{"formula": "NaSr2RhO6", "sg": "P21", "xc": "r2SCAN meta-GGA", "cell volume per atom [Å3/atom]": 13.6}
{"formula": "Cu2S (copper(I) sulfide)", "sg": "P4212", "measured": "Cu2S (P43212): volume 15.02 Å³/atom (diffraction)", "xc": "r²SCAN+rVV10", "cell volume per atom [Å3/atom]": 16.3}
{"formula": "Ni(IO3)2 (nickel iodate)", "sg": "P21", "xc": "r²SCAN+rVV10", "cell volume per atom [Å3/atom]": 13.9}
{"formula": "Tl2PbCr2O8", "sg": "R-3m", "xc": "r²SCAN+rVV10", "cell volume per atom [Å3/atom]": 15.4}
{"formula": "K5CuSb2", "sg": "R-3m", "xc": "GGA-PBE", "cell volume per atom [Å3/atom]": 36.9}
{"formula": "Sr2CoMoO6", "sg": "P21/c", "xc": "r²SCAN+U", "cell volume per atom [Å3/atom]": 12.4}
{"formula": "Re4CoAl3", "sg": "P4/mmm", "xc": "r2SCAN meta-GGA", "cell volume per atom [Å3/atom]": 13.6}
{"formula": "K3Al2F9", "sg": "R3m", "xc": "r2SCAN meta-GGA", "cell volume per atom [Å3/atom]": 14.2}
{"formula": "UNpOsB6", "sg": "Pbam", "xc": "r2SCAN meta-GGA", "cell volume per atom [Å3/atom]": 10.7}
{"formula": "YbNiGe", "sg": "Pnma", "xc": "r2SCAN meta-GGA", "cell volume per atom [Å3/atom]": 17.2}
{"formula": "SrLaRh", "sg": "Pnma", "xc": "GGA-PBE", "cell volume per atom [Å3/atom]": 30.1}
{"formula": "Sr3MnTe4", "sg": "R-3m", "xc": "r²SCAN+rVV10", "cell volume per atom [Å3/atom]": 33.6}